First-principles data

Compound & Space group & System & observed & Theory & Remark & Result \\
\hline
Heusler NbRu2Al & - & - & - & MACE-MPA-0 (machine-learned potential) & - & ΔHf -0.63 eV/atom \\
CdSiAsBr & P3m1 & at the lattice parameters of CdSiAsCl & - & rev-vdW-DF2 & doubtful: the average over energy may be far from the value at the Fermi level itself, and can even change the other way & average DOS within approximately ±0.2 eV of the Fermi level 0.204 states/eV per atom \\
BaLaNi3O7 & Cm & - & - & PBE+U & - & net magnetic moment μ 0.00 μB/atom \\
Cd2SeTe & Pmn21 & +4.5% shear strain between [001] and [100] & - & r²SCAN & - & mean nearest-neighbour distance 2.702 angstrom; shortest center-to-vertex distance in the Te coordination polyhedron 2.809 angstrom; longest center-to-vertex distance in the Te coordination polyhedron 2.834 angstrom \\
TaNb2VN4 & R3m & at 3 GPa & - & GGA-PBE & - & relative volume change -0.939 % \\
Ge5SSe2Te2 & Cm & - & - & GGA-PBEsol & doubtful: the gap is so narrow that the bands may be inverted & direction-averaged hole mass mh (harmonic mean) 0.079 m₀ \\
ordered ZnSe0.5Te0.5 & P3m1 & - & - & PBEsol+U & without LO-TO splitting & highest-frequency Γ mode without LO–TO splitting 213 cm-1 \\
Gd3Ir4As4 & I-43m & - & - & PBE+U & - & atomic volume 20.7 Å3/atom \\
BaMnSb2 & I4/mmm & - & volume = 31.22 Å³/atom (diffraction) & SevenNet-0 (machine-learned potential) & - & atomic volume 31.1 Å3/atom \\
VZr2NbSi4 & Pmmm & - & - & revTPSS & - & average DOS within approximately ±0.2 eV of the Fermi level 0.514 states/eV per atom \\
LiNiP & P4/nmm & - & - & GGA-PBE & - & atomic volume 13.5 Å3/atom \\
Cs2LiAsBr6 & P4/mmm & at the lattice parameters of Cs2LiSbBr6 & - & GGA-PBEsol & - & mean nearest-neighbour distance 2.880 angstrom; ⟨d⟩ from the As site to its 6 NNs 2.700 angstrom \\
Ba2FeWO6 & Fm-3m & - & a = 8.135 Å (diffraction) & GGA-PBEsol & - & lattice constant a 8.076 angstrom; mass density 7.696 g/cc; mean nearest-neighbour distance 2.143 angstrom; shortest center-to-vertex distance in the O coordination polyhedron 1.946 angstrom; longest center-to-vertex distance in the O coordination polyhedron 2.092 angstrom \\
GdYSb2 & R-3m & - & - & GGA-PBE & - & net magnetic moment μ 1.74 μB/atom \\
PtNi3Al4 & P4/mmm & (001)-plane biaxial strain: +2.4%, cell clamped out of plane & - & MACE-MPA-0 (machine-learned potential) & - & strain energy per atom 15.36 meV per atom; avg. in-plane stress (+ = tension) 7.548 GPa \\
NbRe3 & Cmmm & - & - & GGA-PBEsol & - & mass density 17.76 g/cc; mean nearest-neighbour distance 2.678 angstrom; lattice constant a 3.124 angstrom; b 4.412 angstrom; cell parameter along the c axis 8.840 angstrom; average first-shell bond length around the Re site 2.840 angstrom \\